First-principles data

At the DFT-PBEsol level, Al2 Ga2 N7 Sc3 (space group R3m) (on the lattice of Sc3In2Al2N7) shows a theoretical smallest direct gap of 1.270 eV.
According to DFT-PBEsol, IrPd2 (space group I4/mmm) (on the lattice of CoPd2) has a DOS within ~0.2 eV of EF of 1.490 states/eV per atom, a Fermi-surface average of vF of 3.799 10⁵ m/s, a Voigt–Reuss–Hill shear modulus of 136.0 GPa, an E_VRH of 364.2 GPa, a second-order elastic constant C11 of 547.4 GPa and a second-order elastic constant C12 of 261.4 GPa.
At the DFT-HSE06 level, Ag1 Co1 Nb5 V1 (space group Pmm2) shows a theoretical bandgap of 0.00 eV.
At the r²SCAN+D3(BJ) level, C₆H₁₀INO₂ (space group P1̄) shows a length of lattice vector a of 5.892 Å, a b-axis length of 6.537 Å, a cell length c of 11.76 Å, a D_calc of 2.128 g/cm^3, a mean nearest-neighbour (NN) spacing of 1.183 Å and a smallest first-neighbour distance of nitrogen of 1.021 Å. As measured, it has a = 6.165, b = 6.762, c = 11.761 Å (single crystal, 293 K, single-crystal X-ray diffraction, on the paper's own axes).
According to MACE-MPA-0 (machine-learned potential), Hg2 Mg2 S1 Se3 (space group P3m1) has a frequency of the lowest Γ-point optical mode (negative values denote imaginary frequencies) of 21.40 cm-1.
According to optB88-vdW, C₃H₅AuClN (space group P2₁/m) (at 1 GPa) has a theoretical smallest direct gap of 3.432 eV.
At the DFT-PBEsol level, V4CuTe8 (space group F-43m) shows a ΔHf of -0.29 eV/atom.
According to DFT-r2SCAN, Mo5 Nb1 Ti1 (space group Fmm2) (+1% uniaxial strain along [010]) has a mean atomic volume of 16.1 Å3/atom.
According to DFT-HSE06, Ba2 In1 O4 (space group I4/mmm) has a second-order elastic constant C33 of 173.5 GPa, a second-order elastic constant C44 of 41.98 GPa, a Voigt-Reuss-Hill Poisson ratio ν_VRH of 0.292, a longitudinal wave speed cL in a polycrystal of 5.009 km s⁻¹, a transverse sound velocity vt of the polycrystalline aggregate of 2.715 km s⁻¹ and a θD from the mean sound velocity of 352.2 K.
According to r²SCAN+rVV10+SOC, Ga2 In1 Mg3 Pd2 Ru1 (space group Amm2) has a DOS within ~0.2 eV of EF of 0.340 states/eV per atom.
According to DFT-r2SCAN, La7YO12 (space group Pm) (at 12 GPa) has a median optical transition energy of 9.188 eV.
At the DFT-PBEsol level, Ag6 Au2 Fe1 (space group C2/m) shows a ΔHf of 0.09 eV/atom.
At the DFT-r2SCAN level, Cu2 Ge1 Sb2 Sr1 (space group P3̄m1) shows a mean atomic volume of 22.7 Å3/atom.
At the DFT-r2SCAN level, Al1 N4 Sc2 Y1 (space group Pmmm) shows a reciprocal of the direction-averaged inverse hole effective mass of 0.394 m₀.
According to WC, B2 Ba1 Ga2 O7 (space group R32) has a ΔHf of -2.30 eV/atom.
According to DFT-r2SCAN, zinc(II) selenide (space group R3m) (+0.5% biaxial strain in the (0001) plane) has a reciprocal of the direction-averaged inverse hole effective mass of 0.297 m₀, an elastic strain energy of 0.408 meV per atom and a ⟨σ∥⟩ (tension positive) of 0.658 GPa. In the lab, unstrained ZnSe (F-43m) shows a hole mass of 0.6 m_e (density-of-states).
At the r²SCAN+rVV10 level, C₄H₈N₂O₂Se (space group P1̄) (+3% uniaxial strain along [010]) shows a reciprocal of the direction-averaged inverse hole effective mass of 2.858 m₀.
According to PET-MAD-S 1.6+D3(BJ) (machine-learned potential), H8 Sn1 Sr2 (space group C2/m) has a ΔHf of -0.16 eV/atom.
According to BEEF-vdW, Bi1 Co1 Ga1 In1 La1 (space group P1̄) (Pmmm order) has a DOS within ~0.4 eV of EF of 0.612 states/eV per atom.
According to DFT-PBEsol, lead zinc tungstate (space group Fm3̄m) (on the lattice of Ba2ZnWO6) has a mean nearest-neighbour (NN) spacing of 2.138 Å and a mean Pb-site bond distance (CN = 12) of 2.861 Å.
At the DFT-PBEsol level, Al3 In2 Sb7 Ti2 (space group R3m) shows a mean atomic volume of 29.0 Å3/atom.
At the EV93 level, Hg1 Mg5 Se4 Te2 (space group P3m1) shows a reciprocal of the direction-averaged inverse hole effective mass of 0.489 m₀.
According to rVV10, C₉H₁₄F₆N₂O₄ (space group P2₁) has a mean atomic volume of 9.3 Å3/atom.
At the LAK level, Ti3Ag3Pt2 (space group R-3m) shows a DOS within ~0.2 eV of EF of 0.983 states/eV per atom.
According to WC, PtHgF6 (space group R-3) has a ΔHf of -1.62 eV/atom.
According to HSE06+D3, Pt2 Se6 Zr1 (space group C2/m) (-2.4% biaxial strain in the (001) plane) has a theoretical smallest direct gap of 1.179 eV and a reciprocal of the direction-averaged inverse hole effective mass of 0.447 m₀.
According to DFT (LDA), O6 Sr2 Ta1 Zr1 (space group Fm3̄m) (-0.5% uniaxial strain along [110]) has a theoretical bandgap of 0.00 eV.
According to N12, Cr1 Mn3 S6 (space group R3̄) (remark: doubtful: it includes the strain energy of another functional's geometry) has a ΔHf of -0.56 eV/atom.
At the MS-B86bl level, MnIrCoAl (space group P4/nmm) (+2.4% uniaxial strain along [001]) shows a DOS within ~0.2 eV of EF of 0.611 states/eV per atom, a spin polarization P close to the Fermi level of 70.44 % and a largest local magnetic moment (spin contribution) of 3.189 μ_B.
According to PET-OMat-S (machine-learned potential), manganese diboride (space group Pmmn) has a mean atomic volume of 7.7 Å3/atom. Experiment gives MnB2 (P6/mmm) a volume of 7.93 Å³/atom (diffraction).
According to DFT (LDA), CoAu5 (space group P4/mmm) (+1.5% biaxial strain in the (001) plane) has a DOS within ~0.2 eV of EF of 0.807 states/eV per atom, a spin polarization P close to the Fermi level of -65.50 %, a largest local magnetic moment (spin contribution) of 1.638 μ_B, an orbital moment of the most magnetic element of 0.059 μ_B, an elastic strain energy of 2.613 meV per atom and a ⟨σ∥⟩ (tension positive) of 1.660 GPa.
At the DFT-PBEsol level, Cu1 Ir3 Ni2 (space group P4mm) shows a theoretical bandgap of 0.00 eV.